Simulation summary

Q: What does rMGGAC give for NbPdSi in #62?
A: The near-Fermi-level density of states (DOS, window half-width ≈ 0.4 eV) is 0.529 states/eV per atom.

Task: estimate the HSE06 result for SrMgSn2O6 in #146.
Answer: formation energy from the elements -2.19 eV per atom

Q: What does optB88-vdW give for CrRu5Si4 in #123 (remark: not the ground state; doubtful: it includes the strain energy of another functional's geometry)?
A: The formation energy from the elements is -0.36 eV per atom.

Task: estimate the HSE06 result for zinc metasilicate in #72 (+1% uniaxial strain along [001]).
Answer: calculated bandgap 5.38 eV

Task: estimate the EAM (force field) result for B2 PtTi in #221 (at 16 GPa).
Answer: cell volume per atom 15.3 Å³ per atom
As measured, PtTi (Pm-3m) at ambient pressure has a volume of 16.26 Å³/atom (diffraction).

Q: What does PBEsol give for Mn3AgAl4 in #47 (on the lattice of Mn3CuAl4)?
A: The mean distance to the closest neighbouring atom is 2.483 Å and the average Ag-site bond length (14 nearest neighbors) is 2.733 Å.

Q: What does PET-OMat-S (machine-learned potential) give for SrZn2Te3 in #164?
A: The lowest q = 0 optical phonon frequency ν_opt (minus sign if imaginary) is -80.99 cm⁻¹.

Q: What does HLE17 give for C2H6Hg in #14 (+3.38% shear strain between [001] and [010])?
A: The conduction-band effective mass is 1.48 m₀.